Calculations on BaCdSi (Imma) with r²SCAN+rVV10 yield a D_calc of 5.43 g cm⁻³, an E_compound − E_competing phases of -8 meV atom⁻¹, an atomization energy per atom of 3.24 eV/atom and a density of states at the Fermi level of 0.47 per eV per atom. Calculations on RhPtSn (Pnma, No. 62) with r²SCAN yield a magnetic moment of 0.00 μB per atom. With r²SCAN+rVV10, we obtain for Hg₃Br₂ (C2/m, No. 12) a calculated band-gap energy of 1.43 eV. Experiment gives GeS (Pnma) a static permittivity of 25.1 (along c). Calculations on GeS (P213) with r²SCAN+rVV10 yield a total (electronic + ionic) dielectric constant of 15.6. With r²SCAN+rVV10, we obtain for YSeS (Immm, No. 71) a D_calc of 4.69 g cm⁻³, an E_compound − E_competing phases of 11 meV atom⁻¹ and an atomization energy per atom of 5.33 eV/atom. With vdW-DF3-opt2, we obtain for K₂Ag₂Cl (P4/mmm, No. 123) an E_f of -0.78 eV/atom. Calculations on BaRhPdAs2 (I-4m2) with GGA-PBEsol yield a magnetic moment of 0.00 μB per atom. Calculations on Cs₃Ta(O₂)₄ (I-42m, No. 121) with r²SCAN+rVV10 yield a calculated band-gap energy of 3.93 eV. With r²SCAN with spin-orbit coupling, we obtain for K₂Bi₂Ta₂WO₁₂ (Pc, No. 7) an electronic band gap Eg at the r²SCAN+SOC level of 1.54 eV. Calculations on ZnC4O4 (C2/m) with DD-r²SCANH with spin-orbit coupling yield an Eg^dir − Eg (DD-r2SCANH) of 0.59 eV. With r²SCAN+rVV10, we obtain for Li₂B₂C (Cm, No. 8) a magnetic moment of 0.00 μB per atom. With r²SCAN, from the optical spectrum, we obtain for Zr₂CoCu (Fm-3m, No. 225) a plasma frequency ωp of the free electrons of 4.64 eV. Calculations on InGa3SeS3 (P3m1) with vdW-DF-cx yield an E_f of -0.58 eV/atom. With vdW-DF-cx, we obtain for Ge₂TeBr₂ (R-3m, No. 166) a D_calc of 5.11 g cm⁻³. With r²SCAN, of the electrons alone, at long wavelengths, we obtain for CsRbO2 (Pmmn) a refractive index (RI) of 1.667 and a birefringence δ of 0.065. With r²SCAN, we obtain for Pb2BeTeO6 (Fm-3m) a D_calc of 9.21 g cm⁻³, an E_compound − E_competing phases of 249 meV atom⁻¹ and an atomization energy per atom of 4.23 eV/atom. With linear response in r²SCAN, we obtain for Ti₂TcB₂ (P4/mbm, No. 127) an electron-phonon mass enhancement parameter λ at the r2SCAN level of 0.21. With linear response in PBEsol, we obtain for Li₃Pb (Fm-3m, No. 225) an EPC constant λ of 0.47. With isotropic Eliashberg theory in r²SCAN, we obtain for PdAu₂ (C2/m, No. 12) a Tc (iso. Eliashberg, r2SCAN) of 0.0 K. With r²SCAN+rVV10, we obtain for Li₅TiP₃ (Imm2, No. 44) a calculated Kane energy at the minimum direct band gap of 0.34 eV. Calculations on NbSiAs (P4/nmm, No. 129) with r²SCAN with the coupling to phonons yield an electronic specific heat coefficient γ calculated with r2SCAN of 1.23 mJ/(mol K²). With r²SCAN, for the best-conducting or the mean polarisation, we obtain for K₂Ag₃Cl (P321, No. 150) a photon energy at which the interband ε2 reaches 1 for the best-conducting or the mean polarization of 0.48 eV and an Epl of the lowest plasmon mode (best-conducting or average polarization) of 3.26 eV. Calculations on CaNi₂ (P6/mmm, No. 191) with r²SCAN yield a D_calc of 4.92 g cm⁻³, an E_compound − E_competing phases of 113 meV atom⁻¹, an atomization energy per atom of 3.80 eV/atom and a density of states at the Fermi level of 0.79 per eV per atom. With r²SCAN+rVV10, we obtain for BaBi₇Te₂ (R-3m, No. 166) a bandwidth of hyperbolic dispersion of 0.00 eV, a CIE 1976 a,b chroma of 5, a L* of 98, a CIELAB a* of -2, a CIE b* of 4 and a smallest principal value of ħω_p of 1.72 eV.